DFT results

## Ti2AlC MAX phase (P63/mmc)
r2SCAN+rVV10 results
net magnetic moment μ: 0.00 μB/atom

## cubic trivanadium silicide
BEEF-vdW results
elastic stiffness constant C33: 250 GPa
elastic stiffness constant C44: 67.8 GPa
elastic stiffness constant C66: 67.8 GPa
experiment: C44 = 81 GPa (A15)

## monoclinic iron phosphorus trisulfide (FePS3) (C2/m), on the r2SCAN+rVV10 structure
LC-ωPBE results
calculated direct band gap: 7.77 eV

## delafossite copper indium oxide
LDA results
heat of formation: -1.34 eV/atom

## antifluorite sodium selenide
RPBE results
atomic volume: 28.1 Å³/atom
experiment: volume = 26.31 Å³/atom (diffraction)

## orthorhombic CsSmCdSe3 (Cmcm)
r2SCAN0 results
heat of formation: -1.74 eV/atom

## D03 Fe3Ga
rev-vdW-DF2 results
heat of formation: -0.08 eV/atom

## monoclinic Sr2CaWO6 (P21/c), on the r2SCAN structure
DD-RSH-CAM with spin-orbit coupling results
calculated band gap: 5.96 eV
experiment: band gap = 3.6 eV (powder, diffuse reflectance)